When Zr₆NiPb₂ in P-62m is calculated with r²SCAN, the volume is 22 Å³ per atom.

We ran r²SCAN on Sc₃CoBi in P2₁/m and found that its volume is 22 Å³ per atom.

When Ti2PtCu3 in Fddd is calculated with r²SCAN, the volume is 14 Å³ per atom.

We ran r²SCAN on EuGeF6 in Fm-3m and found that its volume is 19 Å³ per atom.

When Mn₂MoAl in P4/mmm is calculated with r²SCAN, the volume is 15 Å³ per atom.

We ran r²SCAN on Na₂HfTeO₆ in R-3 and found that its volume is 12 Å³ per atom.

We ran r²SCAN on Y₇C₂Sb₃ in Cmmm and found that its volume is 24 Å³ per atom.

When Sr3Pt2Al2 in Pbcm is calculated with r²SCAN, the volume is 26 Å³ per atom.

In experiments on NaBaGaS3 (Pnma), the volume is 24.86 Å³/atom (296 K, diffraction). We ran r²SCAN on NaBaGaS₃ in Pnma and found that its volume is 25 Å³ per atom.

We ran r2SCAN+rVV10 on LiLuCl₄ in P2/c and found that its volume is 23 Å³ per atom.

When Pu₄Cl₅F₄ in I4/m is calculated with r2SCAN+U, the volume is 20 Å³ per atom.

When ScRhSb in Pnma is calculated with r²SCAN, the volume is 19 Å³ per atom.